Calculated properties

PBEsol predicts that SrCo3O4 (space group #123) (remark: doubtful) has a formation enthalpy of -1.25 eV per atom. LDA predicts that VTe2 (space group Pa-3) has a transverse sound velocity vt of the polycrystalline aggregate of 2.473 km s⁻¹ and a Debye temperature from elastic wave velocities of 283.3 K. vdW-DF-cx predicts that ordered BaZnSe1.5S0.5 (space group #1) (remark: doubtful: it includes the strain energy of another functional's geometry) has an energy relative to the Pm ordering of 1.719 meV atom⁻¹. PBEsol gives NpCo2 (space group #227) (remark: doubtful: the run may have ended in a false, metastable or unconverged electronic or spin state) an a of 6.731 Å, a ρ_calc of 15.46 g cm⁻³, an average distance from each atom to its closest neighbor of 2.517 Å, a minimum first-shell distance around Np of 2.791 Å and a longest Np bond length in the first coordination shell of 2.915 Å. Measurements on it find a = 7.043 Å (powder diffraction). r2SCAN predicts that InAl5SbAs5 (space group P3m1) has a strong-absorption edge at α = 10 × 10⁴ cm⁻¹ of 2.859 eV, a 589 nm reflectivity of 30.71 %, a n(589 nm) of 3.483, an extinction coefficient k at 589 nm of 0.092, a n(193 nm) of 1.288 and an extinction coefficient k at 193 nm of 2.643. r2SCAN predicts that ordered Ta0.5Nb0.5N (space group #8) (at 3 gigapascals) has a DOS within ~0.2 eV of EF of 0.245 states/eV per atom. HSE06+D3(BJ) gives NbW2S2Se4 (space group #156) a theoretical band-gap energy of 0.00 eV. PET-MAD-S 1.6 (machine-learned potential) predicts that BeZn3S4 (space group #215) has a bulk elastic modulus of 79 GPa.